SmPdHg (P-62m): theory against experiment

Volume: calculated: GGA-PBE 22.69 Å³/atom; r2SCAN+rVV10 21.74 Å³/atom; r²SCAN 22.13 Å³/atom | expt.: 21.73 Å³/atom (diffraction)